## tetragonal zirconium(IV) oxide, biaxially strained by -2.4% in the (110) plane
revPBE results
calculated minimum vertical band gap: 3.992 eV
measured: ZrO2 (tetragonal, P42/nmc): smallest direct gap 5.87 eV (film, nanostructure, 5 nm layers in Al2O3 nanolaminate, Al2O3 absorption subtracted, optical transmission and reflection)

## cubic Ni₄FeMnO₈ in F4̄3m
PBE+U results
largest single-site spin moment (m_max): 4.230 Bohr magnetons

## ZrHf₂S₂Se₄, isolated sheet, uniaxial strain of +2.25% in the sheet plane, transverse to the shortest primitive vector
DFT (PBEsol) results
ionization energy: 5.7 eV

## trigonal titanium(IV) oxide in P3₂21, ε_[11̄00] = +0.8%, uniaxial
GFN1-xTB (tight binding) results
energy relative to the unstrained structure: 0.156 meV per atom
uniaxial stress σ (positive in tension): 0.380 GPa

## germanium-IV
DFT (PBEsol) results
atomic volume: 21 Å3/atom
measured: Ge (Fd-3m): volume 22.63 Å³/atom (298 K, diffraction)

## SnGe2SiO8 in C2/m, +1% biaxial strain in the (001) plane, other dimensions held
PBEsol+D3 results
directional harmonic mean hole mass ⟨1/mh*⟩⁻¹: 1.383 mₑ

## In5Cl9 in R-3c, at 3 GPa
DFT (PBEsol) results
a: 11.84 angstrom
c lattice constant: 16.43 angstrom
crystal density: 4.460 g/cm3
average distance from each atom to its closest neighbor: 2.631 angstrom
shortest In–X distance (X in the first shell): 2.406 angstrom
d_max from In to its first coordination shell: 3.316 angstrom
measured: In5Cl9 (R-3c) at ambient pressure: a = 12.343, c = 17.831 Å (diffraction)

## monoclinic GaAlIn₂O₆ in Cm
HSE06@PBE results
calculated energy band gap: 3.0 eV

## orthorhombic NiPtGe₂ in Pmc2₁
DFT (PBE) results
a: 3.598 angstrom
b-axis length: 6.061 angstrom
c lattice constant: 5.610 angstrom
crystal density: 10.83 g/cm3
average distance from each atom to its closest neighbor: 2.426 angstrom
shortest Ge–X distance (X in the first shell): 2.411 angstrom

## tetragonal Zn₄CsAs₃ in P4/mmm
PET-OMAD-S (machine-learned potential) results
atomic volume: 23 Å3/atom
measured: volume 23.08 Å³/atom (200 K, diffraction)

## cubic rubidium hexafluoronickelate(IV) in Fm3̄m
DFT (r2SCAN) results
remark: doubtful: it includes the strain energy of another functional's geometry
formation energy from the elements: -2.5 eV per atom

## orthorhombic InY₃N₄ in Cmmm
DFT (PBE) results
atomic volume: 14 Å3/atom